First-principles data

Task: estimate the rev-vdW-DF2 result for IrB [Cmcm].
Answer: volume 11 Å³ per atom

Experiment gives Cu (Fm-3m) a volume of 11.81 Å³/atom (diffraction).
Task: estimate the rev-vdW-DF2 result for fcc Cu.
Answer: volume 12 Å³ per atom